{"compound": "CuSe2", "space_group": "Pnnm", "system": "(100) surface, 5.1 Å film", "method": "PBE", "near-Fermi-level density of states (DOS, window half-width ≈ 0.2 eV) [states/eV per atom]": 0.619}
{"compound": "(100) TaMoC2 surface", "space_group": "Imm2, #44", "system": "8.8 Å slab", "method": "PBEsol", "mean nearest-neighbour distance [Å]": 2.116, "slab thickness between the outermost nuclei [Å]": 7.269, "closest atom–atom distance [Å]": 2.000}
{"compound": "(11-20) GaAl2P3 surface", "space_group": "P3m1, #156", "system": "3.8 Å slab", "method": "LDA", "mean nearest-neighbour distance [Å]": 2.270, "slab thickness between the outermost nuclei [Å]": 2.315, "closest atom–atom distance [Å]": 2.261}
{"compound": "(010) Ga3Al2P4As surface", "space_group": "Cm, #8", "system": "7.8 Å slab", "method": "PBEsol", "calculated Eg^dir [eV]": 1.378}
{"compound": "SnSi3C4", "space_group": "P-43m", "method": "PBEsol", "unit cell dimension a [Å]": 4.523}
{"compound": "BaSrBi3Sb3", "space_group": "P-4m2, #115", "method": "r2SCAN", "near-Fermi-level density of states (DOS, window half-width ≈ 0.4 eV) [states/eV per atom]": 0.551}
{"compound": "Ag2CO3 (silver(I) carbonate)", "space_group": "P63/mmc, #194", "experiment": "Ag2CO3 (P21/m): formation enthalpy -505.8 kJ/mol (298 K)", "method": "r2SCAN", "enthalpy of formation [eV/atom]": -0.8}
{"compound": "orthorhombic GeS", "space_group": "Pnma", "system": "sheet, 2 layers", "experiment": "GeS (Pnma): electron affinity 4.11 eV (photoemission ionisation energy minus band gap)", "method": "optB86b-vdW", "conduction band minimum below the vacuum level [eV]": 3.6}
{"compound": "ZrSn3O8", "space_group": "Immm, #71", "system": "Ti substituting for Sn (Ti_Sn) (site 2 of 2), sublattice concentration 1/6", "method": "r2SCAN", "calculated largest Eg near the Fermi energy [eV]": 2.534, "calculated electronic gap between occupied and empty levels [eV]": 2.534}
{"compound": "Ti3O5 (trititanium pentaoxide)", "system": "(001)-cut slab, thickness ≈ 10 Å, V substituted for the outermost Ti", "method": "PBEsol", "near-Fermi-level density of states (DOS, window half-width ≈ 0.2 eV) [states/eV per atom]": 0.484, "spin polarization near the Fermi level [%]": 8.11}
{"compound": "Ba2LaTaO6", "space_group": "R-3, #148", "system": "neutral interstitial Ta (Ta_i), supercell of 30 atoms", "method": "PBE", "cell spin magnetic moment [μ_B]": 1, "largest local magnetic moment (spin contribution) [μ_B]": 0.172}
{"compound": "zinc-blende InP", "space_group": "F-43m", "system": "(110) surface, 16.6 Å film", "experiment": "ionisation energy 5.69 eV (zincblende, (110) face, 300 K, photoemission)", "method": "PBEsol", "valence band maximum below the vacuum level [eV]": 5.2}
{"compound": "SrSnPb2", "space_group": "P4/mmm", "method": "MACE-MPA-0 (machine-learned potential)", "arithmetic mean of the Voigt and Reuss shear moduli [GPa]": 17.34, "Young's modulus E in the Hill approximation [GPa]": 44.35, "highest zone-center phonon frequency of the computed cell [cm⁻¹]": 114.1, "ν (Hill average)": 0.279, "longitudinal sound speed in the polycrystalline material [km/s]": 2.611, "vt (polycrystal) [km/s]": 1.446}
{"compound": "ZnSiN2", "space_group": "P3m1", "system": "Al substituting for Zn, 1 in 9", "method": "LDA", "unit cell dimension a [Å]": 3.030, "lattice parameter c [Å]": 5.125, "mean distance between the dopant and its 4 nearest neighbours [Å]": 1.863, "relative change in volume per atom [%]": -0.278}
{"compound": "(10-10) NiAs-type SnCu surface", "system": "7.1 Å slab", "method": "r2SCAN", "surface energy [J/m2]": 0.9}
{"compound": "(110) HfReS2Te2 surface", "space_group": "Imm2, #44", "system": "10.5 Å slab", "method": "WC", "valence band maximum below the vacuum level [eV]": 4.6}